CuNiSb2 (P-3m1) was studied in GGA-PBE, where its theoretical density equals 8.079 g/cc, its ⟨dNN⟩ equals 2.608 angstrom, its length of lattice vector a equals 4.106 angstrom, its length of lattice vector c equals 5.149 angstrom and its average Cu-site bond length (8 nearest neighbors) equals 2.712 angstrom. Experimentally, it has a = 4.057, c = 5.134 Å (300 K, synchrotron powder XRD).
Within r²SCAN, GaIn5N6 (P-6m2) is found to have a theoretical density of 7.039 g/cc, a ⟨dNN⟩ of 2.140 angstrom, a length of lattice vector a of 3.706 angstrom, a length of lattice vector c of 14.43 angstrom and an average In-site bond length (5 nearest neighbors) of 2.261 angstrom.